First-principles data

ScInGaCrO₆ (space group R3, No. 146) by hybrid DFT (HSE06) => formation energy -2.37 eV per atom
SbAs (space group Pmma), Pmma order with 33% unlike pairs by r2SCAN+D3(BJ) => calculated band gap 0.00 eV [observed: SbAs (R3m): band gap = 0 eV (metallic, no gap)]
ScSbSe3 (space group P21/m), +1.6% biaxial strain in the (001) plane by HSE06+D3 => mean electron effective mass 0.59 electron masses
CuMoO4 (space group C2/c) by rVV10 => lattice constant a 6.561 Å, lattice constant b 12.67 Å, lattice constant c 4.770 Å, density 5.097 g/cm³, mean distance to the nearest neighbour 1.848 Å, β of the conventional cell 132.7 °
SrZnSn₂ (space group Cmcm, No. 63) by PET-MAD-S 1.6 (machine-learned potential) (remark: without LO-TO splitting) => highest zone-center phonon frequency 202 cm⁻¹
ScZr₄TiGe₄ (space group P4/m, No. 83), in the ScZr₄TiSi₄ lattice by PET-OMat-S (machine-learned potential) => elastic constant C44 106.2 GPa, Poisson's ratio (Hill average) 0.269, longitudinal speed of sound in a polycrystal 5.909 km/s, transverse speed of sound in a polycrystal 3.323 km/s, elastic Debye temperature 417.8 K
Rb₂PdS₂ (space group Cmc2₁, No. 36) by DFT (r2SCAN) => volume 27.3 Å³ per atom
Zr₂Ti₂CN₃ (space group R3m, No. 160), under uniaxial strain of +1.2% in the [0001] direction by DFT (r2SCAN) => mean transverse strain -0.300 %
AuIn2AsS2 (space group I-4m2) by DFT-PBEsol (remark: without LO-TO splitting) => highest zone-center phonon frequency 288 cm⁻¹
Ru3Co4Sn2 (space group P-3m1) by DFT-PBEsol (remark: not the ground state) => formation energy 0.23 eV per atom
Na₃Mn₂BiO₆ (space group C2, No. 5), under biaxial strain of +1.5% in the (001) plane by DFT-PBEsol => net magnetic moment 0.00 μB per atom
TiHf₂VO₈ (space group C222, No. 21), under biaxial strain of -1% in the (100) plane by DFT (r2SCAN) => net magnetic moment 0.08 μB per atom
LaRuFeSi₂ (space group I4̄m2, No. 119) by DFT-PBEsol (remark: without LO-TO splitting) => highest zone-center phonon frequency 436 cm⁻¹
CdBe4S2Se3 (space group Imm2) by DFT (r2SCAN) => density 4.148 g/cm³, mean distance to the nearest neighbour 2.221 Å, lattice constant a 3.650 Å, lattice constant b 3.674 Å, lattice constant c 26.84 Å, mean distance from the Be site to its 4 nearest neighbours 2.207 Å
alpha-tellurium dioxide (space group P4₁2₁2, No. 92), under biaxial strain of +3% in the (001) plane by DFT-PBEsol => volume 15.2 Å³ per atom [observed: unstrained TeO2 (P41212): volume = 14.66 Å³/atom (diffraction)]
Fe₈Zn (space group I4/mmm, No. 139) by PET-OMat-S (machine-learned potential) => volume 11.7 Å³ per atom
WCu₂Zn (space group P4/mmm, No. 123) by DFT-PBEsol (remark: without LO-TO splitting) => highest zone-center phonon frequency 237 cm⁻¹
Lu₅TiZn₆ (space group Immm, No. 71) by hybrid DFT (HSE06) => net magnetic moment 0.17 μB per atom
CoPd5Si3 (space group I-4m2) by DFT (r2SCAN) => elastic constant C33 292.7 GPa, elastic constant C44 43.35 GPa, Poisson's ratio (Hill average) 0.358, longitudinal speed of sound in a polycrystal 5.488 km/s, transverse speed of sound in a polycrystal 2.578 km/s, elastic Debye temperature 352.9 K
FeBr₄ (space group I4̄2m, No. 121) by rVV10 => net magnetic moment 0.80 μB per atom
Ni₂CoAl₃ (space group P4/mmm, No. 123), in the Pt₂CoAl₃ lattice by SCAN+rVV10 => density of states within about 0.2 eV of the Fermi level 0.434 states/eV per atom
TiNb₂Al (space group P4₂/mmc, No. 131), in the TiNb₂Sn lattice by DFT (LDA) => density of states within about 0.2 eV of the Fermi level 1.518 states/eV per atom
VCo (space group Pm3̄m, No. 221), under uniaxial strain of -1.5% in the [111] direction by DFT (LDA) => net magnetic moment 0.83 μB per atom
Mo₈Cr (space group I4/mmm, No. 139), under biaxial strain of -2% in the (001) plane by HSE12s => density of states within about 0.2 eV of the Fermi level 0.439 states/eV per atom
Fe₄Pt₃Pd₂ (space group C2/m, No. 12) by hybrid DFT (HSE06) => net magnetic moment 1.67 μB per atom
HfSn₂SSe₅ (space group P3m1, No. 156) by HSE06+D3 (remark: doubtful: two programs disagree under rev-vdW-DF2) => hole mass (harmonic mean over directions) 0.494 m_e
hexagonal Mn5Ge3 (space group P63/mcm), +2.4% biaxial strain in the (0001) plane by CHGNet 0.3.0 (machine-learned potential) => volume 14.1 Å³ per atom
Ga₂Al₃BAs₆ (space group Cm, No. 8), under biaxial strain of -1.2% in the (010) plane by PET-OMAD-S (machine-learned potential) => energy relative to the unstrained cell 3.003 meV/atom, mean in-plane stress, positive in tension -1.909 GPa
MnFe2Si (space group Pm-3m) by optPBE-vdW (remark: not the ground state) => density of states within about 0.4 eV of the Fermi level 0.977 states/eV per atom, spin polarisation near the Fermi level 70.96 %, largest spin moment on one atom 2.910 μB
SnV₂S₅Te (space group P3m1, No. 156) by DFT (LDA) => density of states within about 0.2 eV of the Fermi level 0.575 states/eV per atom, spin polarisation near the Fermi level -38.29 %, largest spin moment on one atom 0.561 μB
HgSb₂SeSCl₂ (space group Cm, No. 8), under biaxial strain of +2% in the (100) plane by DFT-PBEsol => volume 27.2 Å³ per atom
HgI (space group I4/mmm), at 1 GPa by BEEF-vdW => hole mass (harmonic mean over directions) 0.665 m_e